1. cubic ZrO2 in Fm-3m, P = 12 GPa: r2SCAN lowest optical-branch frequency at the BZ center (negative for an imaginary mode) 289.6 cm-1
2. TiHfCaBaO6 in I-4, P = 7.5 GPa: LDA dilatation ΔV/V -3.707 %
3. K2PtCl6-type TiRb2Cl6: SevenNet-0 (machine-learned potential) formation energy from the elements -1.90 eV atom⁻¹ [experiment: formation enthalpy -1767 kJ/mol]
4. AlScO3 in C2/m, +1.5% isotropic strain within the (001) plane: PET-OMat-S (machine-learned potential) atomic volume 10.9 Å³ per atom [experiment: unstrained AlScO3 (Pnma): volume 9.30 Å³/atom (diffraction)]
5. Al2AgCo in P4/mmm, uniaxial strain ∥ [001]: +2%, transverse dimensions constant: PBEsol N(E) within ~0.2 eV of EF 0.351 states/eV per atom, average vF 5.883 10⁵ m/s, spin polarisation in the vicinity of the Fermi level 5.17 %, largest local magnetic moment (spin contribution) 0.496 μ_B
6. FeCu6GeS8 in F-43m, -2.4% isotropic strain within the (001) plane: r2SCAN N(E) within ~0.4 eV of EF 0.422 states/eV per atom, spin polarisation in the vicinity of the Fermi level 27.76 %, largest local magnetic moment (spin contribution) 3.141 μ_B
7. cubic perovskite PbBaO3: PET-MAD-S 1.6 (machine-learned potential) atomic volume 15.9 Å³ per atom [experiment: PbBaO3 (C2/m): volume 15.47 Å³/atom (diffraction)]
8. ZnN4H8Br2 in C2/m: r2SCAN atomic volume 10.3 Å³ per atom
9. ZnMgO2 in P3m1, ε_[0001] = -3%, uniaxial: rigid-ion Morse (force field) strain energy 1.822 meV atom⁻¹, axial stress under uniaxial loading (tensile positive) -1.358 GPa
10. Au2CuIn3Sn6 in P3m1, +1.6% biaxial strain in the (0001) plane: PBEsol (remark: doubtful) strain energy 2.945 meV atom⁻¹
11. In4ScAl3N8 in Cm: LDA calculated band gap 0.99 eV
12. GaBNP in P3m1: PBEsol (remark: without LO-TO splitting) highest phonon wavenumber at q = 0 (without LO–TO splitting) 899 cm-1